r2SCAN run on tetragonal Ir4PrB4 (#86) finished: V/N = 13.0 Å^3/atom
r2SCAN run on orthorhombic bismuth indate (#62) finished: V/N = 13.7 Å^3/atom; vs observed: volume 13.99 Å³/atom (diffraction)
r2SCAN run on hexagonal Al6ThSmLa (#183) finished: V/N = 24.0 Å^3/atom
r2SCAN run on Ba3Ta2O7 (I4/mmm) finished: V/N = 15.1 Å^3/atom